When the barium titanium oxide BaTi3O6 (P4/mmm) is calculated with SevenNet-0 (machine-learned potential), the volume per atom is 12.1 Å^3/atom.
When rock-salt indium(III) arsenide (Fm-3m) (-0.8% isotropic strain within the (111) plane) is calculated with DFT-PBEsol, the volume per atom is 22.4 Å^3/atom. When unstrained InAs (F-43m) is measured, the volume is 27.79 Å³/atom (diffraction).
We ran PET-OMAD-S (machine-learned potential) on WRe3B8 (Imm2) (-1.2% biaxial strain in the (001) plane) and found that its volume per atom is 8.9 Å^3/atom.
When rutile vanadium dioxide (P4_2/mnm) (ferromagnetic configuration) is calculated with DFT-PBEsol, the volume per atom is 9.6 Å^3/atom. Experiment gives VO2 (P42/mnm) a volume of 9.77 Å³/atom (diffraction).
When the tantalum titanium nitride TaTiN (P4/nmm) (-0.5% isotropic strain within the (100) plane) is calculated with PET-OMat-S (machine-learned potential), the volume per atom is 12.8 Å^3/atom.
When the yttrium indium gallium nitride YInGa4N6 (Cm) (+3.6% isotropic strain within the (010) plane) is calculated with GFN1-xTB (tight binding), the volume per atom is 13.2 Å^3/atom.
When Nb2CAs MAX phase (P6_3/mmc) is calculated with DFT (r2SCAN), the volume per atom is 14.4 Å^3/atom.
When C5 Si3 Ti2 (R3m) is calculated with DFT-PBEsol, the volume per atom is 11.3 Å^3/atom.
When the sodium lutetium titanium oxide NaLuTi2O6 (Amm2) is calculated with CHGNet 0.3.0 (machine-learned potential), the volume per atom is 12.0 Å^3/atom.
We ran GFN1-xTB (tight binding) on ordered Sn0.3Ge0.4Si0.3 (Cm) (-1% isotropic strain within the (001) plane) and found that its volume per atom is 25.2 Å^3/atom.
When the tantalum vanadium gallium germanide Ta3V3GaGe (R3) (+1.5% isotropic strain within the (10-10) plane) is calculated with DFT-PBEsol, the volume per atom is 15.2 Å^3/atom.
We ran DFT-PBEsol on Ba1 Co1 O1 S1 (Cmcm) and found that its volume per atom is 18.3 Å^3/atom.